With r2SCAN+U, we obtain for α-iron(II) sulphate a volume of 11.6 Å³/atom. Experimentally, FeSO4 (Pnma) has a volume of 11.81 Å³/atom (293 K, diffraction).